Calculated properties

Calculations on MgNiGe [P4/nmm] with PBEsol yield an incompressibility of 89 GPa.
With HSE06, we obtain for LaAcAl<sub>2</sub>O<sub>6</sub> [P4/mmm] a calculated minimum direct energy gap of 5.24 eV, a calculated fundamental gap including spin–orbit effects of 5.10 eV and a formation energy ΔE<sub>cp</sub> relative to the most competing phases of 8 meV atom⁻¹.
Calculations on NaAl4W3Re4O27 [Pmc21] (wavelength: 633, thickness: 10) with r2SCAN, for the best-conducting or the mean polarisation yield a lowest plasmon energy (best-conducting or mean polarization) of 1.94 eV.
With r2SCAN+U, we obtain for LaGdCuTiO<sub>6</sub> [P1] a V/N of 12.1 Å³ per atom.
Calculations on the (100) surface of Hf2SiN4 [Fd-3m] with r2SCAN yield a surface energy of 1.51 J/m2.
Calculations on Hf<sub>2</sub>Ni<sub>4</sub>Cu [C2/m] with r2SCAN yield a heat of formation of -0.34 eV atom⁻¹.
Calculations on the (0001) surface of CaGa2Te2S2 [R-3m] with r2SCAN+rVV10 yield an ionization energy of 5.63 eV.
Calculations on Zr5C3N2 [I4/mmm] (spin-orbit: if heavy) with r2SCAN yield a minimum over directions of the phonon-limited resistivity ρ at 300 K (r2SCAN, with SOC correction if any) of 16.08 μΩ·cm, a ratio of worst-direction to best-direction resistivity in r2SCAN, after any SOC correction of 1.21, a Ziman resistivity ρ<sub>e</sub>-ph at T = 77 K of 1.15 μΩ·cm, a temperature coefficient of the phonon-limited resistivity at 300 K (r2SCAN, with any spin-orbit correction) of 0.475 % per K, a r2SCAN Drude scattering time τ of electrons at 300 K, including any SOC correction of 10.1 fs and a plasma frequency (r2SCAN, with any SOC correction) of 5.33 eV.
With r2SCAN, we obtain for the (12-32) surface of BaSr3In5Ga3Ge15 [R3] a surface energy of 0.73 J/m2.
With Boltzmann equation in r2SCAN, with Y's mass set to 175, we obtain for KYMg<sub>4</sub>S<sub>6</sub> [R-3m] (temperature: 300, mass of: Y, mass: 175.0) a relative coherence contribution to the lattice thermal conductivity at 300 K (BTE, r2SCAN, one element's mass changed) of 1.69 %, a four-phonon contribution to the total scattering rate of heat-carrying phonons at 300 K with one element's mass modified (BTE, r2SCAN) of 10.2 %, a mean free path Λ<sub>50</sub> at which the normalized cumulative κ<sub>lat</sub> reaches 0.5 (r²SCAN BTE, one element's mass modified, T = 300 K) of 29.1 nm, a κ<sub>L</sub> along a at 300 K (BTE, r2SCAN, one element's mass modified) of 11.30 W m⁻¹ K⁻¹, a κ<sub>L</sub> along b at 300 K (r2SCAN, phonon BTE, modified mass for one element) of 11.30 W m⁻¹ K⁻¹ and a phonon thermal conductivity in the c direction at 300 K from the BTE with r2SCAN force constants and one element assigned a different mass of 2.16 W m⁻¹ K⁻¹.
Calculations on BeSiO<sub>3</sub> [Ibam] with HISS yield a calculated HISS band gap of 8.62 eV and a calculated excess of the smallest direct bandgap over the fundamental bandgap at the HISS level of 0.18 eV.
With PBE0, of the electrons alone, at long wavelengths, we obtain for Lu3Al5O12 [Ia-3d] a birefringence δ of 0.000 and an index of refraction of 1.819. As measured, it has a refractive index of 1.84 (garnet, single crystal, at 633 nm).
Calculations on ordered K<sub>0.25</sub>Na<sub>2.75</sub>AlF<sub>6</sub> [R3] with r2SCAN yield an incompressibility of 55 GPa.
With r2SCAN+rVV10, we obtain for BiCdI<sub>2</sub> [P-3m1] a mass density of 6.48 g/cm³, a formation energy ΔE<sub>cp</sub> relative to the most competing phases of 28 meV atom⁻¹ and an atomization energy per atom of 2.20 eV atom⁻¹.
Calculations on tetragonal Mo5Si3 [I4/mcm] with PBEsol yield an elastic shear modulus of 88 GPa and a Young's modulus E of 236 GPa. Experiment gives it a shear modulus of 126 GPa (single crystal, average of single-crystal elastic constants) and a Young's modulus of 323 GPa.
With r2SCAN, we obtain for an AgZn<sub>4</sub>Pd<sub>2</sub>AuO<sub>8</sub>(021) slab [Pmmm] an electron work function of 5.17 eV.